yttrium scandium oxide YSc3O6 (space group R3, no. 146), +2.4% uniaxial strain along [0001]
functional: DFT-PBEsol
remark: doubtful
harmonic mean of the directional hole effective masses: 2.041 m_e

tetragonal WSi2 (space group I4/mmm, no. 139), -1% biaxial strain in the (100) plane
functional: DFT-PBEsol
length of lattice vector c: 7.736 Å
density: 10.10 g cm⁻³
avg. NN distance rNN: 2.572 Å
minimum first-shell coordination distance d_min of W: 2.586 Å
largest W–ligand distance in the first coordination shell: 2.597 Å
strain along the (100) plane normal: 0.525 %
observed: unstrained WSi2 (MoSi2 type, I4/mmm): a = 3.212, c = 7.835 Å; unstrained WSi2 (tetragonal MoSi2 type, I4/mmm): density 9.88 g/cm³

LiLaSb2O7 (space group I-4m2, no. 119)
functional: SCAN
remark: doubtful
harmonic mean of the directional hole effective masses: 4.991 m_e

ordered PbZr0.5Ti0.5O3 (space group Imm2, no. 44)
functional: SevenNet-l3i5+D3(BJ) (machine-learned potential)
min. optical phonon freq. at Γ (imag. as negative): -81.66 cm⁻¹

Au-Ag-In compound AuAg9In2 (space group P4/mmm, no. 123), +2.4% biaxial strain in the (100) plane, other dimensions held
functional: DFT-PBEsol
remark: doubtful
density of electronic states g(E) within roughly 0.4 eV on either side of the Fermi level: 0.264 states/eV per atom
total energy per atom referenced to zero strain: 14.06 meV/atom

zinc oxide ZnO (space group P63/mmc, no. 194)
functional: PBEsol+D3
remark: doubtful: it relaxed to a cell whose proportions differ from the given one's by over 8%
energy per atom referenced to the P42/mnm structure: 316.4 meV/atom

ordered Ga0.75Al0.25As (space group P-4m2, no. 115)
functional: GW (G0W0 from PBEsol)
computed minimum direct energy gap: 1.500 eV
observed: Ga0.75Al0.25As (alloy, F-43m): band gap 1.81 eV (film, 300 K, direct, reflectivity)

antifluorite Na2Se (space group Fm-3m, no. 225), +2% uniaxial strain along [001]
functional: DFT-PBEsol
mean atomic volume: 26.2 Å^3/atom
observed: unstrained Na2Se (Fm-3m): volume 26.31 Å³/atom (diffraction)

Sc7InN8 (space group Cmmm)
functional: PET-MAD-S 1.6 (machine-learned potential)
remark: without LO-TO splitting
highest phonon wavenumber at q = 0 (without LO–TO splitting): 633 cm⁻¹

PbNdZnTaO6 (space group F-43m)
functional: SevenNet-l3i5 (machine-learned potential)
min. optical phonon freq. at Γ (imag. as negative): -240.7 cm⁻¹

In3Se2S, isolated sheet, +1.5% biaxial strain in its plane
functional: HSE06@PBE
remark: doubtful
ionisation energy: 6.48 eV

tin silicide Sn7Si5 (space group P3m1, no. 156), -3% biaxial strain in the (0001) plane
functional: PET-OMAD-S (machine-learned potential)
mean atomic volume: 27.0 Å^3/atom